First-principles data

Q: What does PET-MAD-S 1.6+D3(BJ) (machine-learned potential) give for HgAl$_{2}$Po$_{4}$ in I-4 ((001)-plane biaxial strain: +2%)?
A: The V/N is 35.3 Å3/atom.

Task: estimate the r2SCAN-L result for Zr$_{5}$Ta in P-62m.
Answer: V/N 22.5 Å3/atom

Task: estimate the GGA-PBEsol result for Sr$_{2}$ZnF$_{6}$ in I4/mmm.
Answer: V/N 13.6 Å3/atom

Q: What does r²SCAN give for Nb$_{3}$MoRu$_{2}$ in P4/mmm ((001)-plane biaxial strain: +2%)?
A: The V/N is 16.5 Å3/atom.

Task: estimate the r²SCAN result for Ta5W2 in C2/m (-0.5% biaxial strain in the (001) plane).
Answer: V/N 17.3 Å3/atom

Task: estimate the PET-OMat-S+D3(BJ) (machine-learned potential) result for K3AuGe4 in Pmmn.
Answer: V/N 29.2 Å3/atom
When it is measured, the volume is 30.13 Å³/atom (diffraction).

Task: estimate the r²SCAN result for Au2Sn3Pb in P42/mcm.
Answer: V/N 26.0 Å3/atom

Task: estimate the GGA-PBEsol result for YAgSe2 in C2/m (-1.5% biaxial strain in the (100) plane).
Answer: V/N 24.3 Å3/atom

Q: What does PET-MAD-S 1.6+D3(BJ) (machine-learned potential) give for C$_{20}$H$_{18}$ in C2 ((001)-plane biaxial strain: +3.6%)?
A: The V/N is 9.1 Å3/atom.
Experimentally, unstrained C20H18 (C2) has a volume of 9.16 Å³/atom (130 K, diffraction).

Task: estimate the LDA result for RuAuP in F-43m.
Answer: V/N 14.9 Å3/atom

Task: estimate the BEEF-vdW result for MgPbSe$_{2}$ in P4/mmm.
Answer: V/N 26.8 Å3/atom

Task: estimate the r²SCAN result for molybdenum diphosphide in Pa-3.
Answer: V/N 18.2 Å3/atom

Q: What does WC give for FeNiAs in P-62m (parallel (FM) spin order) (remark: doubtful)?
A: The V/N is 12.4 Å3/atom.

Q: What does GGA-PBEsol give for magnesium metasilicate post-perovskite in Cmcm (+2.4% [100] uniaxial strain)?
A: The V/N is 8.3 Å3/atom.
When unstrained MgSiO3 (Pbca) is measured, the volume is 10.41 Å³/atom (diffraction).

Task: estimate the r2SCAN+SOC result for Cu5Al2 in I4/mmm (at 2.5 GPa).
Answer: V/N 12.0 Å3/atom

Task: estimate the vdW-DF-cx result for Ba$_{2}$HfOS$_{3}$ in Immm ((001)-plane biaxial strain: -1%).
Answer: V/N 23.4 Å3/atom

Q: What does EAM (force field) give for MgPt$_{8}$ in I4/mmm?
A: The V/N is 15.3 Å3/atom.

Q: What does LDA give for VSnS$_{2}$Se$_{2}$ in Pm?
A: The V/N is 20.4 Å3/atom.

Task: estimate the r²SCAN result for tiemannite (mercury(II) selenide).
Answer: V/N 29.7 Å3/atom
In the lab, it shows a volume of 28.07 Å³/atom (diffraction).

Task: estimate the GFN1-xTB (tight binding) result for In5AlP5Sb in P3m1.
Answer: V/N 26.5 Å3/atom

Task: estimate the r²SCAN result for PdAuSb$_{2}$ in P-3m1 (pressure: 2 GPa).
Answer: V/N 21.8 Å3/atom

Q: What does r²SCAN give for B19 MoPt ((001)-plane biaxial strain: +1.5%)?
A: The V/N is 15.4 Å3/atom.

Q: What does rVV10 give for C$_{6}$H$_{8}$S$_{4}$ in P1 (pressure: 4 GPa)?
A: The V/N is 10.7 Å3/atom.

Task: estimate the revTPSS result for Sr$_{2}$SnCl$_{8}$ in C2/m.
Answer: V/N 28.8 Å3/atom